DFT results

Pd4CuSn (No. 12), (010) surface plane, t_film = 4.3 Å
functional: DFT-PBEsol
calculated band gap: 0.00 eV

Ta4GaB (No. 124), (110) surface plane, t_film = 8.5 Å
functional: DFT-HSE06
calculated band gap: 0.00 eV

CsVSe2 (No. 15)
functional: PBEsol+SOC
calculated band gap: 0.00 eV

Cs2ReFBr5 (I4mm)
functional: DFT-r2SCAN
remark: not the ground state
calculated band gap: 1.61 eV

MgPb2SnSe4 (C2/m), (010) surface, 4.2 Å film
functional: DFT-HSE06
calculated band gap: 2.44 eV

wolframite-type magnesium molybdate, (110) surface plane, t_film = 10.9 Å
functional: HISS
calculated band gap: 4.95 eV
experimental value: MgMoO4 (C2/m): optical gap 4.97 eV (the energy at which the edge's Urbach tails converge, from 100 to 500 K, by optical absorption, on a single crystal)

MgZrNi2 (No. 38), (010) surface plane, t_film = 6.7 Å
functional: r2SCAN+rVV10
calculated band gap: 0.00 eV

Fe5Ir (No. 65), (100) surface plane, t_film = 6.1 Å
functional: DFT-HSE06
calculated band gap: 0.00 eV

Ni2AgSi, film, in (110) orientation,, about 8 Å thick, orientation given in the ordered crystal's axes, with zinc in place of the outermost silver
functional: DFT-PBEsol
calculated band gap: 0.00 eV

HfTaGe (No. 129), (100) surface plane, t_film = 9.5 Å
functional: DFT-HSE06
calculated band gap: 0.00 eV

LaSc2Al2 (No. 127), (100) surface plane, t_film = 12.8 Å
functional: HISS+SOC
calculated band gap: 0.00 eV

TiVInC (No. 186), (11-20) surface plane, t_film = 6.1 Å
functional: DFT-HSE06
calculated band gap: 0.00 eV